Simulation summary

## monoclinic Mn2HF3 (P2_1/c)
r²SCAN results
cell volume per atom: 12.4 Å^3/atom

## monoclinic Hf8C3N2 (C2/m)
r²SCAN results
cell volume per atom: 14.8 Å^3/atom

## hexagonal IrSn (P6/mmm)
r²SCAN results
cell volume per atom: 19.8 Å^3/atom
measured: IrSn (P63/mmc): volume = 19.05 Å³/atom (diffraction)

## Ge3SiO8 (Immm)
HSEsol results
cell volume per atom: 8.7 Å^3/atom

## triclinic CsTl3Sn4S6 (P-1)
r2SCAN+rVV10 results
cell volume per atom: 29.1 Å^3/atom

## Fe3Te (Pmmn)
r²SCAN results
cell volume per atom: 17.6 Å^3/atom

## monoclinic lithium gallate (Cm)
r²SCAN results
cell volume per atom: 10.6 Å^3/atom
measured: LiGaO2 (Pna21): volume = 10.75 Å³/atom (diffraction)

## monoclinic Zn5(NH3)2(NO3)2(OH)8 (C2/m)
r2SCAN+rVV10 results
cell volume per atom: 9.2 Å^3/atom

## triclinic SbNOF6 (P1)
r2SCAN+rVV10 results
cell volume per atom: 13.1 Å^3/atom

## DySc2Ru2Ir (P4/mmm)
r²SCAN results
cell volume per atom: 17.3 Å^3/atom

## tetragonal NiZnAl4 (P4/mmm), spin-unpolarized
r²SCAN results
cell volume per atom: 14.4 Å^3/atom

## trigonal Ta4Be2C5 (P-3m1)
r²SCAN results
cell volume per atom: 10.0 Å^3/atom